Compound  Symmetry  Case  lab value  Method  Remark  Result
O5Sb2  C2/c  -  formation enthalpy -230 kcal/mol (291 K)  SevenNet-0 (machine-learned potential)  -  heat of formation -1.30 eV atom⁻¹
beta-TeO2  Pbca  -3% biaxial strain in the (001) plane  TeO2 (Pbca): a = 5.464, b = 5.607, c = 12.035 Å (diffraction, on the paper's own axes); unstrained TeO2 (orthorhombic, Pbca): density 5.91 g/cm³ (273 K)  HSE06+D3  -  lattice parameter a 5.303 angstrom; lattice constant b 5.422 angstrom; c lattice constant 12.66 angstrom; mass per unit volume 5.823 g/cm^3; avg. NN distance rNN 1.896 angstrom; minimum first-shell coordination distance d_min of Te 1.893 angstrom
C12H16CdN2S8  C2/m  -  -  LDA  doubtful  hole eff. mass (directional harmonic avg.) 2.877 m_0
Cs2HKO8Se2  C2/m  -  -  HSE06  doubtful  hole eff. mass (directional harmonic avg.) 5.623 m_0
ZrMnRh2  P4/mmm  -  -  PBEsol+DMFT  -  largest persistent d-electron local moment in the paramagnet 3.774 μ_B; maximum instantaneous local moment of a d shell 3.899 μ_B
Ni3Se4V  P-42m  +2% biaxial (001) strain at constant perpendicular cell length  -  r2SCAN  -  avg. NN distance rNN 2.354 angstrom; minimum first-shell coordination distance d_min of Se 2.352 angstrom; maximum first-shell bond length around selenium 2.363 angstrom
CsKNaAs  P-3m1  -  -  PBEsol  -  elastic constant C33 11.83 GPa; elastic constant C44 9.71 GPa; Poisson's ratio (Voigt–Reuss–Hill average) 0.230; longitudinal wave speed cL in a polycrystal 2.756 km/s; polycrystalline shear wave velocity 1.631 km/s; Debye temperature from elastic wave velocities 163.8 K
Al2Cu2PtRu  Fmm2  -  -  PBEsol  -  atomic volume 13.8 A^3/atom
wurtzite ZnTe  P63mc  -3% biaxial strain in the (11-20) plane  unstrained ZnTe (P63mc): volume 27.59 Å³/atom (diffraction)  PBEsol+D3  -  atomic volume 27.3 A^3/atom
C2TaW  Imm2  -  -  MACE-MPA-0 (machine-learned potential)  -  bulk modulus K 399 GPa
Br4Na2Zn  Cmmm  -1% isotropic strain within the (001) plane  -  MGGAC  doubtful  hole eff. mass (directional harmonic avg.) 3.837 m_0
C16H4Cl4N4  P-1  pressurized to 1 GPa  -  rVV10  doubtful  hole eff. mass (directional harmonic avg.) 1.332 m_0
Gd4O7Pd  C2/m  -  -  SevenNet-0 (machine-learned potential)  -  bulk modulus K 121 GPa
Cu2IN  P-6m2  -  -  PBEsol  -  density of states within about 0.4 eV of the Fermi energy 0.407 states/eV per atom
VW3O8  Immm  -2.4% uniaxial strain along [001]  -  HSE06  -  theoretical energy band gap 0.00 eV
TaTiSn2Se8  C2/m  -  -  PBEsol  -  density of states within about 0.4 eV of the Fermi energy 0.420 states/eV per atom
Ca2MgAuN  P4/mmm  -  -  LDA  -  bulk modulus K 76 GPa
BiGaIn4P4  R3m  -  -  r2SCAN  -  lattice parameter a 4.211 angstrom; c lattice constant 52.43 angstrom; mass per unit volume 5.333 g/cm^3; avg. NN distance rNN 2.538 angstrom; minimum first-shell coordination distance d_min of P 2.372 angstrom; maximum first-shell bond length around phosphorus 2.575 angstrom
Fe4Si3Ti  P4/mmm  -2% isotropic strain within the (001) plane  -  PBEsol+DMFT  -  largest persistent d-electron local moment in the paramagnet 0.062 μ_B; maximum instantaneous local moment of a d shell 1.573 μ_B; mass enhancement m*/m 1.312
WAs  I41md  on the lattice of TaAs  -  r2SCAN  without LO-TO splitting  highest-frequency Γ mode without LO–TO splitting 259 1/cm
Co5Pd3  R3m  at 10 GPa  -  OFR2  -  net spin moment 1.23 Bohr magnetons per atom
Ba4N4ClF  C2  -  -  PBEsol  -  atomic volume 21.3 A^3/atom
Bi2FeO6Sr  R3  +3% [0001] uniaxial strain  -  MS1  -  theoretical energy band gap 0.00 eV
4H-ZnS  P63mc  -  volume 19.81 Å³/atom (4-layer polytype, diffraction)  HSE06  doubtful: the cell may not be fully relaxed  atomic volume 19.8 A^3/atom
Sb2Se2Te  R-3m  at 1 GPa  -  HSE06+D3  -  ΔV/V0 -3.205 %
CrV2MoO6  R3  -1.6% biaxial strain in the (0001) plane  -  HSE06  doubtful  net spin moment 0.00 Bohr magnetons per atom
BiFSrZn  P4/nmm  +1.5% isotropic strain within the (001) plane  -  r2SCAN  -  theoretical energy band gap 0.00 eV
LiAgPb2Cl6  R3  -  -  r2SCAN  doubtful: it includes the strain energy of another functional's geometry  heat of formation -1.34 eV atom⁻¹
Rb2Li2SeTe  P4mm  -  -  r2SCAN  -  conduction-band effective mass 0.28 m_0
FePd2Pt  P3m1  at the lattice parameters of FeCoPd2  -  PBEsol  -  theoretical energy band gap 0.00 eV
BaIrO6Rh  P-31m  -  -  LDA  doubtful: it includes the strain energy of another functional's geometry  heat of formation -1.64 eV atom⁻¹
MgLaLuO4  Aem2  -  -  HSE06@PBE  -  theoretical direct band gap 5.888 eV